GGA-PBEsol predicts that BaCd3O4 (Pm-3m) has a bulk modulus of 112 GPa.

In the lab, KH (Fm-3m) shows a bulk modulus of 15.6 GPa (powder, high-pressure X-ray diffraction). GGA-PBEsol predicts that KH (Fm-3m) has a bulk modulus of 15 GPa.

PET-MAD-S 1.6 (machine-learned potential) predicts that CTaV (P3m1) has a bulk modulus of 223 GPa.

GGA-PBEsol predicts that antifluorite lithium selenide has a bulk modulus of 35 GPa.

MACE-MPA-0 (machine-learned potential) gives AlCuNi (I4mm) a bulk modulus of 145 GPa.

GGA-PBEsol gives Mg₂O₆SiTi (R3) a bulk modulus of 186 GPa.

PET-OMat-S (machine-learned potential) predicts that Cu₂SbSn (P-6m2) has a bulk modulus of 74 GPa.

PET-OMAD-S (machine-learned potential) gives AlNbRu₂ (Fm-3m) (at p = 6 GPa) a bulk modulus of 256 GPa.

In the lab, La (Fm-3m) shows a bulk modulus of 24.8 GPa (fcc). GGA-PBEsol predicts that fcc lanthanum has a bulk modulus of 26 GPa.

Experiment gives AlHO2 (Pmn21) a bulk modulus of 152 GPa (powder, static compression). GGA-PBEsol predicts that delta-AlHO₂ (Pmn2₁) has a bulk modulus of 180 GPa.

GGA-PBEsol predicts that half-Heusler LiMgP (F-43m) has a bulk modulus of 56 GPa.

GGA-PBEsol predicts that Co₂HfSi₂ (I4/mmm) has a bulk modulus of 207 GPa.

PET-MAD-S 1.6 (machine-learned potential) predicts that CN₂Nb₄ (I4/mmm) has a bulk modulus of 234 GPa.

PET-OMAD-S (machine-learned potential) gives half-Heusler CoNbSb a bulk modulus of 154 GPa.

PET-OMAD-S (machine-learned potential) predicts that Y2ScAlN4 (R-3m) has a bulk modulus of 184 GPa.

PET-OMAD-S (machine-learned potential) predicts that Al₂CuPt (P2/m) has a bulk modulus of 140 GPa.

GGA-PBEsol gives GaBPSb (P3m1) (+3% biaxial strain in the (0001) plane) a bulk modulus of 72 GPa.

PET-OMAD-S (machine-learned potential) gives AlBaSi (P-6m2) a bulk modulus of 47 GPa.

Experimentally, ZnS (cubic ZnS type, F-43m) at ambient pressure has a bulk modulus of 76 GPa (mean cation polyhedral modulus, equals crystal's by symmetry). GGA-PBEsol gives zinc-blende ZnS (at p = 7.5 GPa) a bulk modulus of 112 GPa.

GGA-PBEsol predicts that CMoV (P3m1) has a bulk modulus of 262 GPa.

PET-OMAD-S (machine-learned potential) gives ordered Ta₀.₇₅Nb₀.₂₅ (Fm-3m) a bulk modulus of 169 GPa.

PET-OMAD-S (machine-learned potential) gives Cd₂HgS₃ (Imm2) a bulk modulus of 60 GPa.

PET-OMAD-S (machine-learned potential) gives rock-salt scandium arsenide (Fm-3m) (at p = 5 GPa) a bulk modulus of 103 GPa.

PET-MAD-S 1.6 (machine-learned potential) predicts that C₂HfSn (P-4m2) has a bulk modulus of 144 GPa.